YAl2 in Cmmm by DFT (r2SCAN) => shear modulus 49 GPa, elastic modulus 119 GPa
VCr2C2 in Cmcm by DFT-PBEsol => shear modulus 120 GPa, elastic modulus 319 GPa
Y2Zr3Si4 in P41212 by r²SCAN+rVV10 => shear modulus 78 GPa, elastic modulus 192 GPa
Mg14CdSn in P-6m2 by DFT (r2SCAN) => shear modulus 19 GPa, elastic modulus 50 GPa
TlYTe4 in P4/nbm by r²SCAN+rVV10 => shear modulus 20 GPa, elastic modulus 52 GPa
RbHgAs in P63/mmc by r²SCAN+rVV10 => shear modulus 19 GPa, elastic modulus 47 GPa
YCo2GeC in Cmcm by DFT (r2SCAN) => shear modulus 87 GPa, elastic modulus 218 GPa
Co3Ru4 in R-3m by DFT (r2SCAN) => shear modulus 78 GPa, elastic modulus 210 GPa
NdAlO3 in R-3c by DFT (r2SCAN) => shear modulus 128 GPa, elastic modulus 318 GPa
Gd24Ga7BO48 in Cm by DFT (r2SCAN) => shear modulus 61 GPa, elastic modulus 160 GPa
Sm2NiRh in P21/m by DFT (r2SCAN) => shear modulus 25 GPa, elastic modulus 69 GPa
Zr2Ir in I4/mcm by DFT (LDA) => shear modulus 31 GPa, elastic modulus 86 GPa
Mg2ZrRh3 in P-3m1 by DFT (r2SCAN) => shear modulus 69 GPa, elastic modulus 179 GPa
BaSe2S in P21 by DFT (r2SCAN) => shear modulus 22 GPa, elastic modulus 55 GPa
Mg3ZnCr8F48 in P-1 by r²SCAN+U+rVV10 => shear modulus 19 GPa, elastic modulus 46 GPa
CuIn5S8 in F-43m by r²SCAN+rVV10 => shear modulus 29 GPa, elastic modulus 77 GPa
InGa2N3 in Cmc21 by DFT (r2SCAN) => shear modulus 90 GPa, elastic modulus 232 GPa
KTa2Nb2O6 in P4/mmm by DFT (r2SCAN) => shear modulus 120 GPa, elastic modulus 303 GPa
L12 Ag3Au in Pm-3m by r²SCAN+rVV10 => shear modulus 33 GPa, elastic modulus 91 GPa
InAl2P3 in Imm2 by DFT (r2SCAN) => shear modulus 45 GPa, elastic modulus 115 GPa
La3GaSe6 in Cmc21 by DFT (r2SCAN) => shear modulus 21 GPa, elastic modulus 55 GPa
Y2AlTe in R-3m by DFT (r2SCAN) => shear modulus 30 GPa, elastic modulus 77 GPa
Ca2Zn3Ga5 in Ibam by r²SCAN+rVV10 => shear modulus 39 GPa, elastic modulus 99 GPa
Ca3Au in Pnma by DFT (r2SCAN) => shear modulus 11 GPa, elastic modulus 28 GPa
Sn5Te6 in R-3m by r²SCAN+rVV10 => shear modulus 12 GPa, elastic modulus 34 GPa
LaNbN2 in R-3m by DFT (r2SCAN) => shear modulus 119 GPa, elastic modulus 301 GPa
RbNa2Bi in Pmmn by r²SCAN+rVV10 => shear modulus 6 GPa, elastic modulus 16 GPa
SrNi4As2 in R-3m by DFT (r2SCAN) => shear modulus 33 GPa, elastic modulus 90 GPa
scandium pyrosilicate in P-1 by DFT (r2SCAN) => shear modulus 54 GPa, elastic modulus 136 GPa; vs observed: Sc2Si2O7 (beta (type C), C2/m): Young's modulus = 229 GPa (ceramic, 300 K, nanoindentation)
AgMn6(P3O10)(P2O7)2 in P21/m by r²SCAN+U => shear modulus 38 GPa, elastic modulus 102 GPa
CaRuO4 in P-1 by DFT (r2SCAN) => shear modulus 40 GPa, elastic modulus 105 GPa
Li2PdPt in R3m by DFT (r2SCAN) => shear modulus 44 GPa, elastic modulus 117 GPa